Computed values

| compound | symmetry | expt. | functional | volume [Å³ per atom] |
|---|---|---|---|---|
| Ni1 Te1 Y2 | Cmcm, #63 | - | r²SCAN | 24.9 |
| C12H14AgN7O3 | C2/c, #15 | - | r²SCAN+rVV10 | 9.0 |
| C12 Cr8 La21 Sb7 | Fm-3m, #225 | - | r²SCAN | 23.7 |
| Sn1 Ti4 Zn1 | Pmmn, #59 | - | r²SCAN | 17.3 |
| Zr6Bi2Sb | P-62m | - | r²SCAN | 23.6 |
| Cr4 Ga1 Ni15 | P4/mmm, #123 | - | r²SCAN | 11.0 |
| Ag1 Ba1 Bi1 Se3 | P2_1/m, #11 | - | r²SCAN+rVV10 | 28.6 |
| Mo9NiSi6 | I-42m | - | r²SCAN | 13.9 |
| Bi6 Mg1 Nb3 O18 | P1, #1 | - | r²SCAN | 13.8 |
| Ge1 Li2 Pd3 | P-3m1, #164 | - | r²SCAN | 13.4 |
| Ga3HfCl7 | Cm | - | r²SCAN+rVV10 | 26.7 |
| Ca2Zn6Al | P-3m1 | - | r²SCAN | 18.5 |
| As2 Co1 Mg1 O7 | P2_1/c, #14 | - | r²SCAN+U | 12.2 |
| B6 Ni12 Y1 | R-3m, #166 | - | r²SCAN | 9.9 |
| Ge1 Ni1 Ta2 | P2_1/m, #11 | - | r²SCAN | 15.3 |
| Co3S4 | C2/m | Co3S4 (Fd-3m): volume 14.84 Å³/atom (diffraction) | r²SCAN | 13.6 |
| Mn2CoPd9 | P4/mmm | - | r²SCAN | 14.6 |
| B10 Ru1 Y2 | Pbam, #55 | - | r²SCAN | 10.3 |
| Co1 N2 Se2 | C2/m, #12 | - | r²SCAN+rVV10 | 19.0 |
| Hf1 Ni1 Si1 | P6_3mc, #186 | - | r²SCAN | 14.8 |
| Al1 Cu1 Ir2 Zn2 Zr3 | Amm2, #38 | - | r²SCAN | 16.8 |
| Ba2 Br2 Cu3 O4 | I4/mmm, #139 | volume 20.31 Å³/atom (diffraction) | r²SCAN+U | 20.6 |
| Ag1 Br5 Cd1 K2 | Cmc2_1, #36 | - | r²SCAN+rVV10 | 29.5 |
| Al1 Ga2 Mg5 | P6_3/mmc, #194 | - | r²SCAN | 21.0 |